HoNi2Si2 (I4/mmm): theory against experiment

### Volume
| source | value | notes |
|---|---|---|
| lab | 14.77 Å³/atom | diffraction |
| r2SCAN | 14.59 Å³/atom | calculated |